Compound, Space group, Case, Method, Result, expt.
Nb3Mo2Al, P4/mmm, -, MACE-MPA-0 (machine-learned potential), energy of formation -0.14 eV/atom, -
Pt2NiSn, "P4/mmm, #123", -, optB86b-vdW, volume 15.3 Å³/atom, -
C18H8N4O2, "C2/m, #12", "+2% strain along [100], no Poisson relaxation", DD-PBE0, computed band gap 3.80 eV, -
Mg2ZnHgTe4, "Aem2, #39", -, PET-MAD-S 1.6 (machine-learned potential), shear modulus (Hill average) 15.36 GPa; Young's modulus (Hill average) 40.69 GPa; highest zone-centre vibration of the computed cell 276.7 cm⁻¹; energy relative to the Pm order 0.294 meV/atom; Poisson's ratio (Hill average) 0.325; longitudinal speed of sound in a polycrystal 3.363 km/s, -
Co2NiPd, "P2_1/m, #11", -, EV93, net moment 1.13 μB/atom, -
Ag2MnTeO6, "R3, #146", -, r²SCAN, energy of formation -1.16 eV/atom, -
Sn2Pb2SeTe3, Cmmm, at 2 GPa, MACE-MPA-0 (machine-learned potential), volume 31.4 Å³/atom, -
Mn2PdAl3, "P4/mmm, #123", FM, MS-PBEl, density of states within about 0.4 eV of the Fermi level 0.419 states/eV per atom; spin polarisation near the Fermi level -36.65 %; largest spin moment on one atom 2.366 μB, -
MgBe4SSe4, "R3m, #160", biaxially strained by +1% in the (10-10) plane, GGA-PBEsol, "hole mass (harmonic mean over directions) 0.582 m_e; energy relative to the unstrained cell 1.660 meV/atom; mean in-plane stress, positive in tension 1.522 GPa", -
Ge7SSe5Te, "R3m, #160", -, PET-OMAD-S (machine-learned potential), energy of formation -0.22 eV/atom, -
V2Ir3Hg, P4/mmm, -, PET-OMAD-S (machine-learned potential), bulk modulus 226 GPa, -
TiNbGaC, "P-6m2, #187", -, r²SCAN, elastic constant C33 289.9 GPa; elastic constant C44 130.6 GPa; Poisson's ratio (Hill average) 0.226; longitudinal speed of sound in a polycrystal 7.038 km/s; transverse speed of sound in a polycrystal 4.186 km/s; elastic Debye temperature 573.2 K, -
FeRu6Zn, P4/mmm, -, GGA-PBEsol, energy of formation 0.20 eV/atom, -
NSe, "P2_1/c, #14", -, DD-r2SCANH, computed band gap 1.74 eV, -
N-Nb2O5, C2/m, +1% biaxial strain in the (001) plane, CHGNet 0.3.0 (machine-learned potential), volume 15.0 Å³/atom, unstrained Nb2O5 (C2/c): volume 11.91 Å³/atom (diffraction)
ordered Mg0.5Cd0.5Te, "P-3m1, #164", -, GGA-PBEsol, elastic constant C33 90.41 GPa; elastic constant C44 10.32 GPa; Poisson's ratio (Hill average) 0.377; longitudinal speed of sound in a polycrystal 3.409 km/s; transverse speed of sound in a polycrystal 1.513 km/s; elastic Debye temperature 170.3 K, -